{"formula": "Fe4ZrSi3", "sg": "P4/mmm, no. 123", "xc": "PBEsol", "compression modulus [GPa]": 237}
{"formula": "Sn9Si", "sg": "R3m", "xc": "PET-OMat-S (machine-learned potential)", "compression modulus [GPa]": 37}
{"formula": "CsCl-type CsI", "sg": "Pm-3m, no. 221", "case": "P = 2 GPa", "xc": "LDA", "compression modulus [GPa]": 27, "expt.": "CsI (CsCl structure, Pm-3m) at ambient pressure: bulk modulus = 11.89 GPa (ultrasonic)"}
{"formula": "MgAgInGa", "sg": "Cm, no. 8", "xc": "PBEsol", "compression modulus [GPa]": 59}
{"formula": "BaPtSe", "sg": "P63/mmc", "xc": "PBEsol", "compression modulus [GPa]": 72}
{"formula": "Mo3Ni2", "sg": "C2/m, no. 12", "xc": "EAM (force field)", "compression modulus [GPa]": 157}
{"formula": "MgZrIrAl", "sg": "F-43m", "xc": "PBEsol", "compression modulus [GPa]": 150}
{"formula": "HfRhPdAg", "sg": "Pmmm", "xc": "HSE06", "compression modulus [GPa]": 180}
{"formula": "HfZrCSe", "sg": "P-6m2, no. 187", "xc": "PET-OMAD-S (machine-learned potential)", "compression modulus [GPa]": 156}
{"formula": "RbNaTeBr6", "sg": "P312", "xc": "PET-MAD-S 1.6 (machine-learned potential)", "compression modulus [GPa]": 9}
{"formula": "Ti3Ge", "sg": "Pm-3n", "xc": "LDA", "compression modulus [GPa]": 147}
{"formula": "ordered CaS0.8Se0.2", "sg": "I4/mmm, no. 139", "xc": "r²SCAN", "compression modulus [GPa]": 59}
{"formula": "BaRhNiGa2", "sg": "I-4m2", "xc": "PET-OMat-S (machine-learned potential)", "compression modulus [GPa]": 53}
{"formula": "Ba3CaBiTe2Br", "sg": "Immm, no. 71", "xc": "PBEsol", "compression modulus [GPa]": 30}
{"formula": "Cd5Cu", "sg": "P-3m1, no. 164", "xc": "PET-MAD-S 1.6 (machine-learned potential)", "compression modulus [GPa]": 52}
{"formula": "Ag2CdVTe4", "sg": "I-42m, no. 121", "xc": "PET-OMat-S (machine-learned potential)", "compression modulus [GPa]": 40}
{"formula": "InB3Sb4", "sg": "P-4m2, no. 115", "xc": "MACE-MPA-0 (machine-learned potential)", "remark": "doubtful: it relaxed to a cell whose proportions differ from the given one's by over 8%", "compression modulus [GPa]": 82}
{"formula": "NiCuTe", "sg": "F-43m, no. 216", "xc": "HSE06", "compression modulus [GPa]": 111}
{"formula": "K2PbSeSO8", "sg": "R3m, no. 160", "xc": "MACE-MPA-0 (machine-learned potential)", "compression modulus [GPa]": 30}
{"formula": "AgInSe2", "sg": "P3m1, no. 156", "xc": "PBEsol", "compression modulus [GPa]": 51, "expt.": "AgInSe2 (chalcopyrite, I-42d): bulk modulus = 42 GPa"}
{"formula": "CuAuCdGeTe4", "sg": "I-4", "xc": "PBEsol", "compression modulus [GPa]": 53}
{"formula": "Cu2SnGeP4", "sg": "I-4, no. 82", "xc": "PBEsol", "compression modulus [GPa]": 88}
{"formula": "Fe2AlGe", "sg": "P4/mmm, no. 123", "xc": "PET-OMat-S (machine-learned potential)", "compression modulus [GPa]": 176}
{"formula": "Be2CdZn2Te5", "sg": "I-4m2, no. 119", "xc": "HSEsol", "compression modulus [GPa]": 55}
{"formula": "InPO4", "sg": "I41/amd", "xc": "PET-OMAD-S (machine-learned potential)", "compression modulus [GPa]": 149, "expt.": "InPO4 (Cmcm): bulk modulus = 97 GPa (powder, synchrotron XRD in a diamond anvil cell)"}
{"formula": "Ag6In", "sg": "C2/m, no. 12", "xc": "PBEsol", "compression modulus [GPa]": 111}
{"formula": "In4NPAs2", "sg": "Amm2, no. 38", "xc": "PBEsol", "compression modulus [GPa]": 68}
{"formula": "Pt3O8", "sg": "R-3, no. 148", "xc": "PBEsol", "compression modulus [GPa]": 140}
{"formula": "Pb5SnSe3Te3", "sg": "P3m1", "xc": "GFN1-xTB (tight binding)", "compression modulus [GPa]": 98}
{"formula": "Ir4P4TeS3", "sg": "R3, no. 146", "xc": "PBEsol", "compression modulus [GPa]": 198}
{"formula": "K2Cu2SeTe", "sg": "P-6m2", "xc": "PBEsol", "compression modulus [GPa]": 36}
{"formula": "Ca2PbCl6", "sg": "C2/m, no. 12", "xc": "rVV10", "compression modulus [GPa]": 29}